r²SCAN gives rocksalt CdTe in Fm-3m a density of 7.061 g/cm³, a mean distance to the nearest neighbour of 3.045 Å, a lattice constant a of 6.089 Å and a mean distance from the Cd site to its 6 nearest neighbours of 3.045 Å. Measurements on CdTe (F-43m) find a density of 5.86 g/cm³ (300 K).

PBEsol predicts that InAl6 in C2/m has a density of 3.722 g/cm³, a mean distance to the nearest neighbour of 2.846 Å, a lattice constant a of 9.471 Å, a lattice constant b of 2.924 Å, a lattice constant c of 8.945 Å and a β of the conventional cell of 94.65 °.

PBEsol predicts that Ca3In2P4 in Pnnm has a density of 3.762 g/cm³, a mean distance to the nearest neighbour of 2.667 Å, a lattice constant a of 6.392 Å, a lattice constant b of 15.66 Å, a lattice constant c of 4.176 Å and a mean distance from the P site to its first shell of neighbours of 2.857 Å.

PBE gives Ga3BIn in Pm-3m a density of 6.038 g/cm³, a mean distance to the nearest neighbour of 2.445 Å, a lattice constant a of 4.516 Å and a mean distance from the Ga site to its 2 nearest neighbours of 2.258 Å.

r2SCAN+D3(BJ) predicts that W3NbS4Te4 in Pm has a density of 7.879 g/cm³, a mean distance to the nearest neighbour of 2.536 Å, a lattice constant a of 6.131 Å, a lattice constant b of 3.301 Å, a lattice constant c of 13.36 Å and a β of the conventional cell of 90.21 °.

PBEsol gives Cd3BN3 in P4/mmm a density of 6.958 g/cm³, a mean distance to the nearest neighbour of 1.894 Å, a lattice constant a of 3.308 Å, a lattice constant c of 8.508 Å and a mean distance from the Cd site to its first shell of neighbours of 2.376 Å.

r²SCAN predicts that InGaAlAs3 in P63mc has a density of 4.898 g/cm³, a mean distance to the nearest neighbour of 2.487 Å, a lattice constant a of 4.100 Å, a lattice constant c of 20.32 Å and a mean distance from the As site to its 4 nearest neighbours of 2.522 Å.

r²SCAN predicts that Mg5Zn2Se7 in Immm has a density of 4.783 g/cm³, a mean distance to the nearest neighbour of 2.697 Å, a lattice constant a of 3.836 Å, a lattice constant b of 5.429 Å, a lattice constant c of 26.84 Å and a mean distance from the Se site to its 6 nearest neighbours of 2.713 Å.

r²SCAN gives CdP2 in Pna21 a density of 4.134 g/cm³, a mean distance to the nearest neighbour of 2.295 Å, a lattice constant a of 9.936 Å, a lattice constant b of 5.429 Å, a lattice constant c of 5.193 Å and a shortest distance from Cd to another atom of 2.554 Å. Experiment gives it a density of 4.18 g/cm³ (α, single crystal, X-ray) and a = 9.9, b = 5.408, c = 5.171 Å (diffraction, on the paper's own axes).

r²SCAN predicts that zincblende Si0.5Sn0.5 has a density of 4.480 g/cm³, a mean distance to the nearest neighbour of 2.605 Å, a lattice constant a of 6.015 Å and a shortest distance from Sn to another atom of 2.605 Å.

r²SCAN predicts that Ta2MoRu3Si3 in Amm2 has a density of 10.84 g/cm³, a mean distance to the nearest neighbour of 2.494 Å, a lattice constant a of 3.754 Å, a lattice constant b of 10.77 Å, a lattice constant c of 6.409 Å and a mean distance from the Ta site to its 11 nearest neighbours of 2.809 Å.

PBE gives BaYLi2O5 in P4/mmm a density of 4.746 g/cm³, a mean distance to the nearest neighbour of 2.075 Å, a lattice constant a of 3.773 Å, a lattice constant c of 7.869 Å and a mean distance from the Li site to its 5 nearest neighbours of 1.961 Å.

PBEsol predicts that Mg4Hf2SiGeN8 in P1 has a density of 5.507 g/cm³, a mean distance to the nearest neighbour of 1.924 Å, a lattice constant a of 5.546 Å, a lattice constant b of 5.619 Å, a lattice constant c of 6.730 Å and a mean distance from the Hf site to its 4 nearest neighbours of 2.025 Å.

PBE predicts that GaInO3 in P63/mmc has a density of 6.450 g/cm³, a mean distance to the nearest neighbour of 2.015 Å, a lattice constant a of 3.365 Å, a lattice constant c of 12.21 Å and a mean distance from the Ga site to its 5 nearest neighbours of 1.961 Å. Experimentally, it has a = 3.31, c = 12.039 Å (diffraction).

PBEsol predicts that Mg2Co3O5 in Imm2 has a density of 4.470 g/cm³, a mean distance to the nearest neighbour of 1.929 Å, a lattice constant a of 3.254 Å, a lattice constant b of 16.26 Å, a lattice constant c of 4.289 Å and a mean distance from the Co site to its 4 nearest neighbours of 1.938 Å.

PBEsol gives MoC in P63/mmc a density of 8.758 g/cm³, a mean distance to the nearest neighbour of 2.188 Å, a lattice constant a of 2.886 Å, a lattice constant c of 5.675 Å and a mean distance from the C site to its 6 nearest neighbours of 2.188 Å. Experimentally, MoC (hexagonal) has a density of 8.78 g/cm³.